formula & symmetry & case & theory & cell volume per atom [Å^3/atom] & measured \\
\hline
dhcp gold & - & started as P63/mmc & DFT (PBEsol) & 17 & Au (Fm-3m): volume 16.96 Å³/atom (diffraction) \\
MnP-type tungsten phosphide & Pnma & +1.5% biaxial strain in the (001) plane & DFT (PBEsol) & 15 & unstrained WP (Pnma): volume 14.39 Å³/atom (diffraction) \\
Al2InN3 & Imm2 & - & r2SCAN+D3(BJ) & 12 & - \\
SnIn2Rh2 & P-3m1 & -1.5% biaxial strain in the (0001) plane & mBEEF & 19 & - \\
ordered BeZn0.5Cd0.5Te2 & Pc & - & HSEsol & 26 & - \\
CaZn2Ge2 & C2/m & - & DFT (PBEsol) & 19 & CaZn2Ge2 (I4/mmm): volume 19.23 Å³/atom (diffraction) \\
ordered Sn0.25Si0.75 & P2/m & - & r2SCAN meta-GGA & 23 & - \\
K2SeO3 & P-3m1 & - & r2SCAN meta-GGA & 19 & - \\